PET-OMAD-S (machine-learned potential) run on cubic LiIrAl2 intermetallic (Fm-3m, #225) (remark: without LO-TO splitting) finished: ω_max(Γ) = 433 cm-1
r²SCAN run on trigonal NbRe2 intermetallic (P-3m1, #164) (remark: without LO-TO splitting) finished: ω_max(Γ) = 240 cm-1
GGA-PBEsol run on Al4PN3 (R3m) (remark: without LO-TO splitting) finished: ω_max(Γ) = 728 cm-1
rev-vdW-DF2 run on B2PSb (R3m), +1% biaxial strain in the (0001) plane (remark: without LO-TO splitting) finished: ω_max(Γ) = 739 cm-1
GGA-PBEsol run on Cu3Au-type NbIr3 (remark: without LO-TO splitting) finished: ω_max(Γ) = 173 cm-1
GGA-PBEsol run on trigonal TiPtAl2 intermetallic (P3m1, #156) (remark: without LO-TO splitting) finished: ω_max(Γ) = 338 cm-1
PET-OMAD-S (machine-learned potential) run on cubic Li2PdIn intermetallic (F-43m, #216) (remark: without LO-TO splitting) finished: ω_max(Γ) = 378 cm-1
GGA-PBEsol run on rock-salt rubidium hydride (Fm-3m, #225) (remark: doubtful; without LO-TO splitting) finished: ω_max(Γ) = 434 cm-1
PET-MAD-S 1.6+D3(BJ) (machine-learned potential) run on rhombohedral ZrSiC2 (R3m, #160) (remark: without LO-TO splitting) finished: ω_max(Γ) = 787 cm-1
GGA-PBEsol run on chalcopyrite zinc germanium arsenide (I-42d, #122) (remark: without LO-TO splitting) finished: ω_max(Γ) = 268 cm-1 [experiment: highest zone-centre phonon = 276 cm⁻¹ (room-temperature micro-Raman)]
DFT-LDA run on rhombohedral magnesium zinc oxide MgZnO2 (R3m, #160) (remark: without LO-TO splitting) finished: ω_max(Γ) = 568 cm-1
GGA-PBE run on tetragonal AlBP2 (P-4m2, #115), -2.25% biaxial strain parallel to (110), zero out-of-plane strain (remark: without LO-TO splitting) finished: ω_max(Γ) = 683 cm-1
DFT-LDA run on β-tin telluride (remark: without LO-TO splitting) finished: ω_max(Γ) = 32 cm-1 [experiment: zone-centre TO phonon = 3.2 meV (rock salt, 4 K)]
GGA-PBEsol run on cubic HfCu2In intermetallic (Fm-3m, #225) (remark: without LO-TO splitting) finished: ω_max(Γ) = 176 cm-1
GGA-PBEsol run on rhombohedral AlBN2 (R3m, #160) (remark: without LO-TO splitting) finished: ω_max(Γ) = 1024 cm-1
GGA-PBEsol run on Al2PAs (P3m1) (remark: without LO-TO splitting) finished: ω_max(Γ) = 412 cm-1